Computed values

ordered BeSiSb1.5P0.5 (C2) by r2SCAN -> r2SCAN-BTE κl ∥ a at room temperature 50.12 W/(m K), κL along b at room temperature (r2SCAN, phonon BTE) 52.67 W/(m K), κL,c(300 K) from DFT (r2SCAN) + phonon BTE 56.97 W/(m K), phonon mean free path at which the normalized cumulative κL reaches 0.5 (BTE with r2SCAN, T = 300 K) 523.6 nm, κL (avg., isotopically pure, 300 K, r2SCAN-BTE) 55.97 W/(m K), four-phonon contribution to the total scattering rate of heat-carrying phonons at room temperature (r2SCAN) 8.74 %
ZrAsS (Immm) by r2SCAN+rVV10 (remark: without scattering by electrons; metallic, and in good metals electrons carry most of the heat; the lattice part leaves out scattering by electrons, so may be too high) -> r2SCAN-BTE κl ∥ a at room temperature 21.85 W/(m K), κL along b at room temperature (r2SCAN, phonon BTE) 17.84 W/(m K), κL,c(300 K) from DFT (r2SCAN) + phonon BTE 12.23 W/(m K), κL (avg., isotopically pure, 300 K, r2SCAN-BTE) 17.97 W/(m K), highest principal lattice thermal conductivity (LTC) at room temperature from an r2SCAN phonon BTE calculation 21.85 W/(m K)
SmAsO4 (I41/a) by r2SCAN -> r2SCAN-BTE κl ∥ a at room temperature 9.89 W/(m K), κL along b at room temperature (r2SCAN, phonon BTE) 9.89 W/(m K), κL,c(300 K) from DFT (r2SCAN) + phonon BTE 7.09 W/(m K), phonon mean free path at which the normalized cumulative κL reaches 0.5 (BTE with r2SCAN, T = 300 K) 46.6 nm, κL (avg., isotopically pure, 300 K, r2SCAN-BTE) 9.11 W/(m K), 4ph scattering rate Γ_4ph normalised by the total rate for heat-carrying modes at room temperature (BTE with r2SCAN force constants) 2.6 %
La4Ti3O12 (R-3) by r2SCAN -> r2SCAN-BTE κl ∥ a at room temperature 2.88 W/(m K), κL along b at room temperature (r2SCAN, phonon BTE) 2.88 W/(m K), κL,c(300 K) from DFT (r2SCAN) + phonon BTE 2.65 W/(m K), phonon mean free path at which the normalized cumulative κL reaches 0.5 (BTE with r2SCAN, T = 300 K) 24.0 nm, κL (avg., isotopically pure, 300 K, r2SCAN-BTE) 2.80 W/(m K), 4ph scattering rate Γ_4ph normalised by the total rate for heat-carrying modes at room temperature (BTE with r2SCAN force constants) 12.1 %
Zn2SiSe4 (I-42m) by r2SCAN -> r2SCAN-BTE κl ∥ a at room temperature 6.39 W/(m K), κL along b at room temperature (r2SCAN, phonon BTE) 6.39 W/(m K), κL,c(300 K) from DFT (r2SCAN) + phonon BTE 9.81 W/(m K), phonon mean free path at which the normalized cumulative κL reaches 0.5 (BTE with r2SCAN, T = 300 K) 96.5 nm, κL (avg., isotopically pure, 300 K, r2SCAN-BTE) 7.74 W/(m K), 4ph scattering rate Γ_4ph normalised by the total rate for heat-carrying modes at room temperature (BTE with r2SCAN force constants) 9.0 %
Li2Ca2Si5O13 (P-1) by r2SCAN -> r2SCAN-BTE κl ∥ a at room temperature 2.47 W/(m K), κL along b at room temperature (r2SCAN, phonon BTE) 1.69 W/(m K), κL,c(300 K) from DFT (r2SCAN) + phonon BTE 2.30 W/(m K), phonon mean free path at which the normalized cumulative κL reaches 0.5 (BTE with r2SCAN, T = 300 K) 12.1 nm, κL (avg., isotopically pure, 300 K, r2SCAN-BTE) 2.13 W/(m K), 4ph scattering rate Γ_4ph normalised by the total rate for heat-carrying modes at room temperature (BTE with r2SCAN force constants) 19.0 %
monoclinic Li2TiO3 by r2SCAN -> r2SCAN-BTE κl ∥ a at room temperature 3.10 W/(m K), κL along b at room temperature (r2SCAN, phonon BTE) 3.53 W/(m K), κL,c(300 K) from DFT (r2SCAN) + phonon BTE 2.36 W/(m K), phonon mean free path at which the normalized cumulative κL reaches 0.5 (BTE with r2SCAN, T = 300 K) 7.7 nm, κL (avg., isotopically pure, 300 K, r2SCAN-BTE) 3.02 W/(m K), 4ph scattering rate Γ_4ph normalised by the total rate for heat-carrying modes at room temperature (BTE with r2SCAN force constants) 22.8 % [experiment: thermal conductivity = 3 W/(m K) (polycrystal, 300 K, laser flash diffusivity and heat capacity)]
CuAu-I ordered In0.5Ga0.5As by r2SCAN+rVV10 -> r2SCAN-BTE κl ∥ a at room temperature 21.80 W/(m K), κL along b at room temperature (r2SCAN, phonon BTE) 21.80 W/(m K), κL,c(300 K) from DFT (r2SCAN) + phonon BTE 19.13 W/(m K), phonon mean free path at which the normalized cumulative κL reaches 0.5 (BTE with r2SCAN, T = 300 K) 228.9 nm, κL (avg., isotopically pure, 300 K, r2SCAN-BTE) 21.02 W/(m K), 4ph scattering rate Γ_4ph normalised by the total rate for heat-carrying modes at room temperature (BTE with r2SCAN force constants) 12.0 % [experiment: In0.5Ga0.5As (alloy, F-43m): thermal conductivity = 0.05 W/(cm K) (polycrystal, lattice part, minimum of the alloy series)]
CuGaTeS (Cc) by r2SCAN -> r2SCAN-BTE κl ∥ a at room temperature 8.15 W/(m K), κL along b at room temperature (r2SCAN, phonon BTE) 7.03 W/(m K), κL,c(300 K) from DFT (r2SCAN) + phonon BTE 8.81 W/(m K), phonon mean free path at which the normalized cumulative κL reaches 0.5 (BTE with r2SCAN, T = 300 K) 155.7 nm, κL (avg., isotopically pure, 300 K, r2SCAN-BTE) 8.23 W/(m K), 4ph scattering rate Γ_4ph normalised by the total rate for heat-carrying modes at room temperature (BTE with r2SCAN force constants) 11.8 %
ordered Ga0.875Al0.125As (F-43m) by r2SCAN -> r2SCAN-BTE κl ∥ a at room temperature 33.46 W/(m K), κL along b at room temperature (r2SCAN, phonon BTE) 33.46 W/(m K), κL,c(300 K) from DFT (r2SCAN) + phonon BTE 33.46 W/(m K), phonon mean free path at which the normalized cumulative κL reaches 0.5 (BTE with r2SCAN, T = 300 K) 322.8 nm, κL (avg., isotopically pure, 300 K, r2SCAN-BTE) 34.10 W/(m K), 4ph scattering rate Γ_4ph normalised by the total rate for heat-carrying modes at room temperature (BTE with r2SCAN force constants) 9.0 %
ordered BeGeAs0.5P1.5 (C2) by r2SCAN -> r2SCAN-BTE κl ∥ a at room temperature 53.90 W/(m K), κL along b at room temperature (r2SCAN, phonon BTE) 49.62 W/(m K), κL,c(300 K) from DFT (r2SCAN) + phonon BTE 50.86 W/(m K), phonon mean free path at which the normalized cumulative κL reaches 0.5 (BTE with r2SCAN, T = 300 K) 473.2 nm, κL (avg., isotopically pure, 300 K, r2SCAN-BTE) 57.71 W/(m K), 4ph scattering rate Γ_4ph normalised by the total rate for heat-carrying modes at room temperature (BTE with r2SCAN force constants) 5.2 %
ordered Mg0.25Cd0.25Zn0.5Te (I-42m) by r2SCAN+rVV10 -> r2SCAN-BTE κl ∥ a at room temperature 6.53 W/(m K), κL along b at room temperature (r2SCAN, phonon BTE) 6.53 W/(m K), κL,c(300 K) from DFT (r2SCAN) + phonon BTE 5.77 W/(m K), phonon mean free path at which the normalized cumulative κL reaches 0.5 (BTE with r2SCAN, T = 300 K) 166.1 nm, κL (avg., isotopically pure, 300 K, r2SCAN-BTE) 6.42 W/(m K), 4ph scattering rate Γ_4ph normalised by the total rate for heat-carrying modes at room temperature (BTE with r2SCAN force constants) 19.7 %
stannite Cu2CdSiTe4 (I-42m) by r2SCAN+rVV10 -> r2SCAN-BTE κl ∥ a at room temperature 5.40 W/(m K), κL along b at room temperature (r2SCAN, phonon BTE) 5.40 W/(m K), κL,c(300 K) from DFT (r2SCAN) + phonon BTE 4.26 W/(m K), phonon mean free path at which the normalized cumulative κL reaches 0.5 (BTE with r2SCAN, T = 300 K) 119.4 nm, κL (avg., isotopically pure, 300 K, r2SCAN-BTE) 5.09 W/(m K), 4ph scattering rate Γ_4ph normalised by the total rate for heat-carrying modes at room temperature (BTE with r2SCAN force constants) 17.9 %
chalcopyrite CuAlTe2 by r2SCAN+rVV10 -> r2SCAN-BTE κl ∥ a at room temperature 11.14 W/(m K), κL along b at room temperature (r2SCAN, phonon BTE) 11.14 W/(m K), κL,c(300 K) from DFT (r2SCAN) + phonon BTE 10.71 W/(m K), phonon mean free path at which the normalized cumulative κL reaches 0.5 (BTE with r2SCAN, T = 300 K) 198.8 nm, κL (avg., isotopically pure, 300 K, r2SCAN-BTE) 11.26 W/(m K), 4ph scattering rate Γ_4ph normalised by the total rate for heat-carrying modes at room temperature (BTE with r2SCAN force constants) 16.7 % [experiment: thermal conductivity = 0.032 W/(cm K) (chalcopyrite)]
La3AgO (Cmcm) by r2SCAN (remark: without scattering by electrons; metallic, and in good metals electrons carry most of the heat; the lattice part leaves out scattering by electrons, so may be too high) -> r2SCAN-BTE κl ∥ a at room temperature 1.71 W/(m K), κL along b at room temperature (r2SCAN, phonon BTE) 1.10 W/(m K), κL,c(300 K) from DFT (r2SCAN) + phonon BTE 1.57 W/(m K), κL (avg., isotopically pure, 300 K, r2SCAN-BTE) 1.46 W/(m K), highest principal lattice thermal conductivity (LTC) at room temperature from an r2SCAN phonon BTE calculation 1.71 W/(m K)
AgZn2InS4 (I-42m) by r2SCAN -> r2SCAN-BTE κl ∥ a at room temperature 3.60 W/(m K), κL along b at room temperature (r2SCAN, phonon BTE) 3.60 W/(m K), κL,c(300 K) from DFT (r2SCAN) + phonon BTE 3.47 W/(m K), phonon mean free path at which the normalized cumulative κL reaches 0.5 (BTE with r2SCAN, T = 300 K) 49.9 nm, κL (avg., isotopically pure, 300 K, r2SCAN-BTE) 3.60 W/(m K), 4ph scattering rate Γ_4ph normalised by the total rate for heat-carrying modes at room temperature (BTE with r2SCAN force constants) 28.5 %
scheelite SrWO4 (I41/a) by r2SCAN -> r2SCAN-BTE κl ∥ a at room temperature 3.17 W/(m K), κL along b at room temperature (r2SCAN, phonon BTE) 3.17 W/(m K), κL,c(300 K) from DFT (r2SCAN) + phonon BTE 3.02 W/(m K), phonon mean free path at which the normalized cumulative κL reaches 0.5 (BTE with r2SCAN, T = 300 K) 19.2 nm, κL (avg., isotopically pure, 300 K, r2SCAN-BTE) 3.13 W/(m K), 4ph scattering rate Γ_4ph normalised by the total rate for heat-carrying modes at room temperature (BTE with r2SCAN force constants) 6.1 % [experiment: thermal conductivity = 3.133 W/(m K) (in the basal plane, 303.15 K, laser flash diffusivity with DSC specific heat), thermal conductivity = 2.95 W/(m K) (along c, at 303 K, by the laser flash method, on a single crystal)]
B1 AlN by r2SCAN -> r2SCAN-BTE κl ∥ a at room temperature 75.34 W/(m K), κL along b at room temperature (r2SCAN, phonon BTE) 75.34 W/(m K), κL,c(300 K) from DFT (r2SCAN) + phonon BTE 75.34 W/(m K), phonon mean free path at which the normalized cumulative κL reaches 0.5 (BTE with r2SCAN, T = 300 K) 66.8 nm, κL (avg., isotopically pure, 300 K, r2SCAN-BTE) 75.38 W/(m K), 4ph scattering rate Γ_4ph normalised by the total rate for heat-carrying modes at room temperature (BTE with r2SCAN force constants) 5.6 % [experiment: AlN (hexagonal, P63mc): thermal conductivity = 285 W/(m K); AlN (wurtzite, P63mc): thermal conductivity = 260 W/(m K)]
Ca3Sn2O7 (Cmc21) by r2SCAN -> r2SCAN-BTE κl ∥ a at room temperature 4.11 W/(m K), κL along b at room temperature (r2SCAN, phonon BTE) 4.88 W/(m K), κL,c(300 K) from DFT (r2SCAN) + phonon BTE 5.30 W/(m K), phonon mean free path at which the normalized cumulative κL reaches 0.5 (BTE with r2SCAN, T = 300 K) 43.0 nm, κL (avg., isotopically pure, 300 K, r2SCAN-BTE) 4.78 W/(m K), 4ph scattering rate Γ_4ph normalised by the total rate for heat-carrying modes at room temperature (BTE with r2SCAN force constants) 9.0 %
ZnGeAsP (I212121) by r2SCAN -> r2SCAN-BTE κl ∥ a at room temperature 22.28 W/(m K), κL along b at room temperature (r2SCAN, phonon BTE) 23.37 W/(m K), κL,c(300 K) from DFT (r2SCAN) + phonon BTE 22.33 W/(m K), phonon mean free path at which the normalized cumulative κL reaches 0.5 (BTE with r2SCAN, T = 300 K) 297.3 nm, κL (avg., isotopically pure, 300 K, r2SCAN-BTE) 23.60 W/(m K), four-phonon contribution to the total scattering rate of heat-carrying phonons at room temperature (r2SCAN) 7.6 %
PbSb2O6-type SrSb2O6 (P-31m) by r2SCAN -> r2SCAN-BTE κl ∥ a at room temperature 13.01 W/(m K), κL along b at room temperature (r2SCAN, phonon BTE) 13.01 W/(m K), κL,c(300 K) from DFT (r2SCAN) + phonon BTE 4.90 W/(m K), phonon mean free path at which the normalized cumulative κL reaches 0.5 (BTE with r2SCAN, T = 300 K) 37.4 nm, κL (avg., isotopically pure, 300 K, r2SCAN-BTE) 10.37 W/(m K), 4ph scattering rate Γ_4ph normalised by the total rate for heat-carrying modes at room temperature (BTE with r2SCAN force constants) 4.7 %
SnSi2Te6 (C2/c) by r2SCAN+rVV10 -> r2SCAN-BTE κl ∥ a at room temperature 0.85 W/(m K), κL along b at room temperature (r2SCAN, phonon BTE) 0.65 W/(m K), κL,c(300 K) from DFT (r2SCAN) + phonon BTE 0.78 W/(m K), phonon mean free path at which the normalized cumulative κL reaches 0.5 (BTE with r2SCAN, T = 300 K) 22.5 nm, κL (avg., isotopically pure, 300 K, r2SCAN-BTE) 0.78 W/(m K), 4ph scattering rate Γ_4ph normalised by the total rate for heat-carrying modes at room temperature (BTE with r2SCAN force constants) 13.9 %
Cd2ZnS3 (Imm2) by r2SCAN -> r2SCAN-BTE κl ∥ a at room temperature 10.99 W/(m K), κL along b at room temperature (r2SCAN, phonon BTE) 9.30 W/(m K), κL,c(300 K) from DFT (r2SCAN) + phonon BTE 10.16 W/(m K), phonon mean free path at which the normalized cumulative κL reaches 0.5 (BTE with r2SCAN, T = 300 K) 162.3 nm, κL (avg., isotopically pure, 300 K, r2SCAN-BTE) 10.61 W/(m K), 4ph scattering rate Γ_4ph normalised by the total rate for heat-carrying modes at room temperature (BTE with r2SCAN force constants) 24.3 %
HfS3 (P21/m) by r2SCAN+rVV10 -> r2SCAN-BTE κl ∥ a at room temperature 11.24 W/(m K), κL along b at room temperature (r2SCAN, phonon BTE) 24.41 W/(m K), κL,c(300 K) from DFT (r2SCAN) + phonon BTE 1.76 W/(m K), phonon mean free path at which the normalized cumulative κL reaches 0.5 (BTE with r2SCAN, T = 300 K) 96.7 nm, κL (avg., isotopically pure, 300 K, r2SCAN-BTE) 12.53 W/(m K), 4ph scattering rate Γ_4ph normalised by the total rate for heat-carrying modes at room temperature (BTE with r2SCAN force constants) 8.0 %